Calculated properties

Formula & Symmetry & Functional & Average volume per atom [Å^3/atom] & measured \\
\hline
PdIn3 & Cmcm & r²SCAN & 22 & - \\
Ho$_3$HfN$_4$ & Pm$\bar{3}$m, No. 221 & r²SCAN & 13 & - \\
La2Co7 & R-3m & GGA-PBE & 15 & - \\
NbCrB$_4$ & Cmmm, No. 65 & r²SCAN & 9 & - \\
MnFe$_4$Si$_3$ & Im$\bar{3}$m, No. 229 & r²SCAN & 10 & - \\
YZrCu$_2$In & P4$_2$/mnm, No. 136 & r²SCAN & 19 & - \\
LuY2Co & Pnma & GGA-PBEsol & 24 & - \\
UAsS & P4/nmm, No. 129 & GGA-PBEsol & 19 & volume 20.41 Å³/atom (diffraction) \\
ordered Mg$_{0.5}$Zn$_{0.5}$SiP$_2$ & P222$_1$, No. 17 & r²SCAN & 20 & - \\
Na$_2$Si(BO$_3$)$_2$ & R$\bar{3}$, No. 148 & r²SCAN+rVV10 & 9 & - \\
BiAs$_3$Te$_6$ & Cm, No. 8 & r²SCAN+rVV10 & 31 & - \\
Tl3SrInTe3 & Fmm2 & r²SCAN+rVV10 & 33 & - \\
K3B6O10Cl & R3m & GGA-PBE & 14 & volume 12.91 Å³/atom (293 K, diffraction) \\
LaSBr & P21/c & r²SCAN & 30 & - \\
KGdGeS4 & P21 & GGA-PBE & 27 & - \\
CsVS$_2$ & I$\bar{4}$2d, No. 122 & GGA-PBE & 30 & - \\